ordered Zr₀.₅Ti₀.₅N (101̄0) surface (space group P3̄m1), 3.6 Å film by HSE06 -> calculated band gap Eg 0.0 eV
CoAgCu₂ (112̄0) surface (space group R3m), 7.8 Å film by HSE06 -> calculated band gap Eg 0.0 eV
CoPt₃Ni₃, film with its surfaces parallel to the (010) planes, about 7 Å thick (on the ordered crystal's own axes) by HSEsol -> calculated band gap Eg 0.0 eV
Sc₃Ru₂Ir, film with its surfaces parallel to the (101̄0) planes, about 8 Å thick ({211} on the underlying cubic axes), with Co for the outermost Ir by HSE06 -> calculated band gap Eg 0.0 eV
Ti₂Nb₂In, film with its surfaces parallel to the (010) planes, about 11 Å thick (on the ordered crystal's own axes), with Al for the outermost In by PBEsol -> calculated band gap Eg 0.0 eV
K₅AuCl₄ (010) surface (space group C2/m), 4.4 Å film by optPBE-vdW -> calculated band gap Eg 3.2 eV
La₂YNi (110) surface (space group Pnma), 8.6 Å film by PBEsol -> calculated band gap Eg 0.0 eV
MgZrRh (space group Pnma) by r2SCAN+SOC -> calculated band gap Eg 0.0 eV
InNbO₄ (space group P2/c) by DD-RSH-CAM -> calculated band gap Eg 5.7 eV
Sn₂Ge₆Se₃STe₄ (space group Pm) by HSE06 -> calculated band gap Eg 0.5 eV
Pb₃Sn₂Se₂Te₃ (100) surface (space group C2/m), 19.1 Å film by HSE06 -> calculated band gap Eg 0.5 eV
LaZnPO (space group P4/nmm), (100) surface, 6.0 Å film by N12-SX -> calculated band gap Eg 1.4 eV [experiment: bulk LaZnPO (P4/nmm): band gap = 1.5 eV (approximate)]
PdGa₃Sn (space group P2₁/m) by HSEsol -> calculated band gap Eg 0.0 eV
Ca2GeS4 (space group Fddd) by PBEsol -> calculated band gap Eg 1.9 eV
Pb₂CdSnTe₄ (110) surface (space group P4mm), 12.6 Å film by HSE06 -> calculated band gap Eg 0.3 eV
NbNiAs (100) surface (space group Pnma), 6.2 Å film by r2SCAN -> calculated band gap Eg 0.0 eV
MnAu₆Cd₂ (space group C2/m) by HSE06 (remark: not the ground state) -> calculated band gap Eg 0.0 eV
PtAl₄Si (101̄0) surface (space group R3̄m), 7.3 Å film by N12 -> calculated band gap Eg 0.0 eV
BeZnSn₂As₄ (100) surface (space group I4̄), 8.6 Å film by HSE06 -> calculated band gap Eg 1.2 eV
Ni₅AlAs (space group P4/mmm) by HSE06 -> calculated band gap Eg 0.0 eV
Sr3As2 (space group Immm) by HISS -> calculated band gap Eg 0.9 eV
BaIrO₃ (101̄0) surface (space group P6₃mc), 19.8 Å film by HSE06 -> calculated band gap Eg 0.0 eV [experiment: bulk BaIrO3 (9R, C2/m): optical gap = 0.15 eV (single crystal, approximate, gap opening below the 180 K magnetic transition)]
CaPd2GeP (space group Fmm2) by BEEF-vdW -> calculated band gap Eg 0.0 eV
Co₂AgSn₄ (0001) surface (space group R3̄m), 9.0 Å film by BEEF-vdW -> calculated band gap Eg 0.0 eV
CsTl2NbTe4 (space group I-42m), (001) surface, 9.0 Å film by r2SCAN -> calculated band gap Eg 2.0 eV
InAlPSb (space group Cc), (010) surface, 4.2 Å film by HSE06 -> calculated band gap Eg 2.3 eV
MgZr₆Bi₂ (101̄0) surface (space group P6̄2m), 6.7 Å film by r2SCAN+SOC -> calculated band gap Eg 0.0 eV
PtCu₂Ni₄ (space group P1̄) by HSE06 -> calculated band gap Eg 0.0 eV
CaCuSn (100) surface (space group P4/nmm), 11.1 Å film by HSE06 -> calculated band gap Eg 0.0 eV
Ga2S2Te (space group I41md) by GW (G₀W₀@r2SCAN) -> calculated band gap Eg 3.6 eV
Zr2MoGe6 (space group C222) by HSE06 -> calculated band gap Eg 0.0 eV
MoP (110) surface (space group I4₁md), 5.6 Å film by BEEF-vdW -> calculated band gap Eg 0.0 eV [experiment: bulk MoP (P-6m2): band gap = 0 eV (a metal, no gap)]